| Compound | Symmetry | Case | Theory | Remark | Result | experiment |
|---|---|---|---|---|---|---|
| hexagonal NbEr | P-6m2, #187 | - | revPBE | - | magnetic moment per atom 1.3 μB per atom | - |
| tetragonal MnCaSi | P4/nmm, #129 | - | GGA-PBEsol | - | unit-cell parameter a 3.902 Å; c-axis lattice parameter 7.556 Å; ρ<sub>calc</sub> 3.554 g/cm³; avg. NN distance r<sub>NN</sub> 2.571 Å | a = 4.194 Å (300 K, powder X-ray diffraction) |
| HgZnSe2 | P3m1 | at 0.5 GPa | GGA-PBE | - | volume 27 Å³/atom | - |
| monoclinic ordered Ge<sub>0.25</sub>Si<sub>0.75</sub>O<sub>2</sub> | C2, #5 | - | optB88-vdW | - | E<sub>form</sub> -2.7 eV per atom | - |
| tetragonal MnBaSb<sub>2</sub> | I4/mmm, #139 | -0.75% [110] uniaxial strain | r²SCAN | - | volume 31 Å³/atom | unstrained MnBaSb2 (I4/mmm): volume 31.22 Å³/atom (diffraction) |
| HfNbTi2O8 | Pmmm | - | vdW-DF-cx | doubtful: it includes the strain energy of another functional's geometry | E<sub>form</sub> -3.2 eV per atom | - |
| rhombohedral VLiTe<sub>2</sub> | R-3m, #166 | - | GGA-PBEsol | - | ρ<sub>calc</sub> 5.761 g/cm³; avg. NN distance r<sub>NN</sub> 2.787 Å; unit-cell parameter a 3.911 Å; c-axis lattice parameter 20.44 Å; average distance from the V site to its 6 nearest neighbors 2.743 Å | - |
| MoSeTe | - | sheet, +0.75% uniaxial strain in its plane, at right angles to a shortest lattice vector | GGA-PBE | - | wavenumber of the lowest-lying optical phonon at the Brillouin zone centre (negative if imaginary) 132.7 cm⁻¹ | - |
| monoclinic ordered W<sub>0.75</sub>Mo<sub>0.25</sub>Si<sub>2</sub> | P2/m, #10 | (010) in-plane biaxial strain of -3.6% | GGA-PBEsol | - | unit-cell parameter a 4.353 Å; b-axis lattice constant 4.584 Å; c-axis lattice parameter 7.551 Å; ρ<sub>calc</sub> 9.612 g/cm³; avg. NN distance r<sub>NN</sub> 2.506 Å; d<sub>min</sub>(W–first shell) 2.511 Å | - |
| cubic MoTa | Pm-3m, #221 | - | SevenNet-0 (machine-learned potential) | - | E<sub>form</sub> -0.3 eV per atom | - |
| rhombohedral sodium niobate | R3c, #161 | - | AM05 | - | CBM effective mass 1.05 mₑ | - |
| monoclinic Zn<sub>2</sub>CdMgS<sub>4</sub> | Cm, #8 | - | HSE06@PBE | - | calculated bandgap 3.1 eV | - |
| Ni4SiGe3 | Pm | +2% uniaxial strain along [001] | GGA-PBEsol | - | electronic density of states near the Fermi level (within about 0.2 eV) 0.316 states/eV per atom; strain energy E<sub>s</sub> 1.872 meV per atom; longitudinal stress in uniaxial tension (+) or compression (−) 2.564 GPa | - |
| trigonal Al<sub>6</sub>NAs<sub>5</sub> | P3m1, #156 | - | GFN1-xTB (tight binding) | doubtful: the cell is unstable against strain in DFT | arithmetic mean of the Voigt and Reuss shear moduli 25.12 GPa; VRH Young's modulus 67.35 GPa; C11 109.4 GPa; C12 56.99 GPa; C13 42.78 GPa; C33 130.3 GPa | - |
| TaNb2P3 | Fdd2 | - | GGA-PBE | - | volume 16 Å³/atom | - |
| orthorhombic Al<sub>2</sub>GaP<sub>2</sub>N | Imm2, #44 | - | PBE+D3(BJ) | - | CBM effective mass 0.22 mₑ | - |
| RuWMo2 | Fm-3m | on the lattice of NbWMo2 | rSCAN | - | electronic density of states near the Fermi level (within about 0.2 eV) 1.333 states/eV per atom; average Fermi velocity 3.603 10⁵ m/s | - |
| orthorhombic scandium niobate | Cmmm, #65 | [001], [100] shear strain component = +2.25% | GGA-PBE | - | avg. NN distance r<sub>NN</sub> 2.006 Å; d<sub>min</sub>(Sc–first shell) 2.074 Å; longest Sc–X distance (X = first-shell neighbor) 2.170 Å | - |
| tetragonal TiZrHf<sub>2</sub>O<sub>8</sub> | P-4m2, #115 | - | GGA-PBEsol | - | volume 11 Å³/atom | - |
| tetragonal TiSr<sub>2</sub>N<sub>2</sub>F<sub>2</sub> | I4/mmm, #139 | under an applied pressure of 10 GPa | CHGNet 0.3.0 (machine-learned potential) | - | volume 14 Å³/atom | - |
| Ba2GeVS6 | P-3m1 | - | GGA-PBEsol | - | magnetic moment per atom 0.1 μB per atom | - |
| trigonal Mo<sub>2</sub>W<sub>2</sub>Se<sub>7</sub>Te | P3m1, #156 | (0001) in-plane biaxial strain of +3% | PBE+D3(BJ) | - | unit-cell parameter a 3.404 Å; c-axis lattice parameter 25.47 Å; ρ<sub>calc</sub> 8.053 g/cm³; avg. NN distance r<sub>NN</sub> 2.569 Å; d<sub>min</sub>(W–first shell) 2.560 Å; longest W–X distance (X = first-shell neighbor) 2.562 Å | - |
| trigonal ordered Al<sub>0.75</sub>Ga<sub>0.25</sub>N | P3m1, #156 | under an applied pressure of 1.5 GPa | GGA-PBE | - | CBM effective mass 0.28 mₑ | - |
| cubic AlCu | Pm-3m, #221 | at the lattice parameters of NiAl | AM05 | - | calculated bandgap 0.0 eV | unstrained AlCu (C2/m): band gap 0 eV (metallic, no gap) |